Calculated properties

PBE0@PBE gives neutral V_{Ge} in ordered Si₀.₈₇₅Ge₀.₁₂₅ [Cm] (32-atom cell) a calculated largest gap near E_F of 1.828 eV and a calculated highest occupied to lowest unoccupied eigenvalue gap of 1.828 eV.

r2SCAN gives MgGe₂O₅ [P1̄] a CBM effective mass of 0.33 m₀.

PET-MAD-S 1.6 (machine-learned potential) predicts that neutral V_{Sn} in GeSi₃C₃Sn [Pmm2] (32-atom cell, from the pure elements) has a defect formation enthalpy ΔH_f of -0.20 eV.

PBE+D3(BJ) predicts that the (100) facet of Li₂Sn₅ [P4/mbm] (15.3 Å film) has a DOS within ~0.2 eV of E_F of 0.421 states/eV per atom.

MACE-MPA-0 (machine-learned potential) gives LuThAl₆ [P6̄m2] a shear modulus (VRH average) of 35.45 GPa, a modulus of elasticity (Hill average) of 93.41 GPa, an ω_max(Γ) of the simulation cell of 325.7 cm-1, a mixing energy relative to ThAl₃ and LuAl₃ in the P63/mmc structure of 28.40 meV per atom, a Voigt-Reuss-Hill Poisson ratio ν_VRH of 0.318 and a polycrystalline longitudinal sound velocity of 4.769 km/s.

LDA predicts that neutral C_{Si} in Si₄GeC₃ [P4̄3m] (32-atom cell, from the pure elements) (remark: doubtful: it includes the strain energy of another functional's geometry) has a defect formation enthalpy ΔH_f of 3.69 eV.

r2SCAN gives ordered In₀.₅Ga₀.₅Te [I4/mcm] an E_f of -0.36 eV per atom.

PBEsol+D3 gives CaCdC2O6 [R-3] a cell volume per atom of 11.6 Å³ per atom.

PBEsol predicts that LaRhSi3 [I4mm] has a DOS within ~0.4 eV of E_F of 0.337 states/eV per atom.

WC predicts that neutral V_{Sn} in AuSn [Cmcm] (under -1.5% of biaxial strain in the (11-20) plane, 32-atom cell, Sn-rich) (remark: doubtful: it includes the strain energy of another functional's geometry) has a defect formation enthalpy ΔH_f of 1.58 eV.

PBEsol gives Te substituting for Sb in CuPt-ordered In2AsSb [R3m] (1 in 7) a substitution energy E_sub of -0.12 eV.

PBE+D3 gives neutral V_{Zn} in wurtzite ZnSe (36-atom cell, Se-rich) (remark: doubtful: it includes the strain energy of another functional's geometry) a defect formation enthalpy ΔH_f of 1.87 eV.

PBEsol predicts that perovskite KZnF₃ has an ε(0) of 9.9. In the lab, KZnF3 (Pm-3m) shows a static permittivity of 8.6 (single crystal, infrared reflectivity at room temperature).

MS2 gives Lu₂AlGaO₆ [R3] (remark: doubtful: it includes the strain energy of another functional's geometry) a mixing energy relative to LuAlO₃ and LuGaO₃ in the R32 structure of -3.891 meV per atom.

PET-MAD-S 1.6 (machine-learned potential) gives Al₂In₂GaAs₂Sb₃ [Pm] a shear modulus (VRH average) of 27.23 GPa, a modulus of elasticity (Hill average) of 69.64 GPa, an ω_max(Γ) of the simulation cell of 350.4 cm-1, a mixing energy relative to In₄GaAs₂Sb₃ and Al₄GaAs₂Sb₃ in the Cm structure of 7.068 meV per atom, a Voigt-Reuss-Hill Poisson ratio ν_VRH of 0.279 and a Vickers hardness (empirical model) of 4.111 GPa.

PET-OMat-S (machine-learned potential) predicts that Ag_{Cu} (site 1 of 2) in Cu₂ZnHfS₄ [I4̄] (1 in 8) has a substitution energy E_sub of 0.28 eV.

PW91 gives Ga4Al4P3N5 [I-42m] (remark: doubtful: it includes the strain energy of another functional's geometry) an E_f of -0.69 eV per atom.

PBEsol predicts that Fe2RuCo3Ni6 [Cm] has a calculated E_g of 0.00 eV.

LDA gives Sr [Fm-3m] a calculated E_g of 0.00 eV. When Sr (Fm-3m) is measured, the band gap is 0 eV (a metal, no gap).

PBEsol gives a neutral Fe-on-Co antisite in CoFe [P4/mmm] (under -3.6% of biaxial strain in the (001) plane, 32-atom cell) a DOS within ~0.4 eV of E_F of 0.808 states/eV per atom, a spin polarisation in the vicinity of the Fermi level of -49.49 %, a cell spin magnetic moment of 70.24 μ_B and a maximum spin magnetic moment on a single atom of 2.643 μ_B.

PET-OMAD-S (machine-learned potential) predicts that GaAlO3 [R-3] has a cell volume per atom of 9.1 Å³ per atom.

PBE predicts that a (001) slab of YAs (about 12 Å thick, with La for the outermost Y) has an E_vac − E_F of 3.29 eV.

LDA gives Ni substituting for Cu in theta-Al2Cu [I4/mcm] (1 in 8) a lattice parameter a of 5.935 Å, a c-axis lattice parameter of 4.773 Å, an average distance from the dopant site to its 10 nearest neighbors of 2.467 Å and a relative variation of the volume per atom of -0.803 %.

PBE0 predicts that cristobalite-like GeSe₂ [I4̄2d] has a calculated E_g of 2.94 eV. In the lab, GeSe2 (amorphous) shows an optical gap of 2.2 eV (optical absorption).